Formula, Space group, System, experiment, Functional, Remark, Result
Rb2BaThSe4, #10, -, -, optB86b-vdW, -, ΔH_f -1.74 eV per atom
TiTa2W3, #38, -, -, DFT-r2SCAN, -, total EPC strength λ 0.561; mean free path of electrons at room temperature 5.680 nm
La2PtPdP2, #187, -, -, optB86b-vdW, -, ΔH_f -1.38 eV per atom
In6P5Sb, #156, -, -, PET-OMat-S (machine-learned potential), without LO-TO splitting, ω_max(Γ) 312 cm⁻¹
Ba2Rh, #164, -, -, DFT-PBEsol, -, ρ(300 K) 36.0 μΩ cm
BeScAlSe4, I-4, on the lattice of BeGaAlSe4, -, DFT-r2SCAN, -, "minimum optical phonon frequency ω_min at the Γ point (imaginary modes negative) 72.88 cm⁻¹; relative permittivity ε_r (electronic contribution, averaged over directions) 5.993; zero-frequency electronic refractive index (directional average) 2.448; optical anisotropy Δn (n_e − n_o) 0.020"
AlV3O6, #146, -, -, DFT-PBEsol, not the ground state, V/N 9.5 Å³/atom
InSbV2O8, #3, -, -, B3PW91, -, calculated E_g 3.73 eV
CoBi2O6, #162, +2.4% axial strain along [0001] at fixed cross-section, -, SevenNet-l3i5 (machine-learned potential), -, minimum optical phonon frequency ω_min at the Γ point (imaginary modes negative) 44.22 cm⁻¹
ScMnCo4, #216, -, -, SevenNet-0 (machine-learned potential), -, polycrystalline P-wave velocity 5.387 km/s; transverse sound velocity v_t of the polycrystalline aggregate 2.466 km/s; Debye temperature from elastic constants 353.0 K
NbPtGe, #11, -, -, DFT-HSE06, -, minimum optical phonon frequency ω_min at the Γ point (imaginary modes negative) 88.36 cm⁻¹
Ba2ZrSnO6, #225, -, "BaZr0.5Sn0.5O3 (alloy, Pm-3m): band gap = 4.2 eV (UV-vis diffuse reflectance at room temperature)", GW (G0W0 from r²SCAN), -, calculated direct band gap 6.231 eV
HfScZnGa, #216, -, -, PET-OMAD-S (machine-learned potential), -, ΔH_f -0.42 eV per atom
Ga3AlPAs3, #38, under biaxial strain of +0.75% in the (001) plane, -, PBEsol+D3(BJ), -, V/N 22.0 Å³/atom
YBS3, #12, under biaxial strain of +1.5% in the (001) plane, -, vdW-DF2, -, calculated E_g 1.60 eV
TiCoAuGa, #119, pressurized to 4 GPa, -, DFT-PBEsol, without LO-TO splitting, ω_max(Γ) 266 cm⁻¹